Crystal	Space group	Functional	Result	experimental value
VBO4	I-4, No. 82	DFT (r2SCAN)	band gap pressure coefficient 29.7 meV/GPa; computed change in band gap per unit volumetric strain -0.51 eV; computed aV (lowest direct gap) -0.51 eV; bulk modulus −V(∂P/∂V) 17.1 GPa	-
K2TeO2F4	I4/m, No. 87	DFT (r2SCAN)	band gap pressure coefficient 41.6 meV/GPa; computed change in band gap per unit volumetric strain -0.75 eV; computed aV (lowest direct gap) -0.56 eV; bulk modulus −V(∂P/∂V) 18.0 GPa	-
HgZnSeS	R3m	r2SCAN+rVV10	band gap pressure coefficient 36.5 meV/GPa; computed change in band gap per unit volumetric strain -2.36 eV; computed aV (lowest direct gap) -2.36 eV; bulk modulus −V(∂P/∂V) 64.5 GPa	-
C6H8O4Zn	P2/c, No. 13	r2SCAN+rVV10	band gap pressure coefficient -46.4 meV/GPa; computed change in band gap per unit volumetric strain 0.97 eV; computed aV (lowest direct gap) 1.09 eV; bulk modulus −V(∂P/∂V) 20.9 GPa	-
KY2CuS4	Cmcm	DFT (r2SCAN)	band gap pressure coefficient -33.2 meV/GPa; computed change in band gap per unit volumetric strain 1.91 eV; computed aV (lowest direct gap) 1.52 eV; bulk modulus −V(∂P/∂V) 57.5 GPa	-
RbHf2Br9	P2/c, No. 13	r2SCAN+rVV10	band gap pressure coefficient -77.5 meV/GPa; computed change in band gap per unit volumetric strain 1.05 eV; computed aV (lowest direct gap) 1.06 eV; bulk modulus −V(∂P/∂V) 13.6 GPa	-
K2EuSiSe5	P2_1/c, No. 14	r2SCAN+rVV10	band gap pressure coefficient 26.0 meV/GPa; computed change in band gap per unit volumetric strain -0.75 eV; computed aV (lowest direct gap) -0.74 eV; fractional change in magnetic moment per fractional change in volume 0.01; bulk modulus −V(∂P/∂V) 28.9 GPa	-
LaNiO2(O2)	P-1	r2SCAN+U	band gap pressure coefficient 25.7 meV/GPa; computed change in band gap per unit volumetric strain -2.74 eV; computed aV (lowest direct gap) -0.72 eV; fractional change in magnetic moment per fractional change in volume 0.55; bulk modulus −V(∂P/∂V) 107 GPa	-
YNMO (Y2NiMnO6)	C2/m, No. 12	r2SCAN+U	band gap pressure coefficient 8.4 meV/GPa; computed change in band gap per unit volumetric strain -1.48 eV; computed aV (lowest direct gap) -2.15 eV; fractional change in magnetic moment per fractional change in volume 0.22; bulk modulus −V(∂P/∂V) 177 GPa	-
CaCuO2	Cmcm, No. 63	DFT (r2SCAN)	band gap pressure coefficient 0.8 meV/GPa; computed change in band gap per unit volumetric strain -0.08 eV; computed aV (lowest direct gap) -0.18 eV; fractional change in magnetic moment per fractional change in volume 0.03; bulk modulus −V(∂P/∂V) 101 GPa	CaCuO2 (P4/mmm): bulk modulus = 96 GPa
Mg2HgZnSe4	I-42m, No. 121	r2SCAN+rVV10	band gap pressure coefficient 55.5 meV/GPa; computed change in band gap per unit volumetric strain -3.05 eV; computed aV (lowest direct gap) -3.05 eV; bulk modulus −V(∂P/∂V) 55.0 GPa	-
Ca2CoIrO6	P2_1/c, No. 14	r2SCAN+U	band gap pressure coefficient -10.5 meV/GPa; computed change in band gap per unit volumetric strain 1.58 eV; computed aV (lowest direct gap) 1.61 eV; fractional change in magnetic moment per fractional change in volume 0.27; bulk modulus −V(∂P/∂V) 151 GPa	-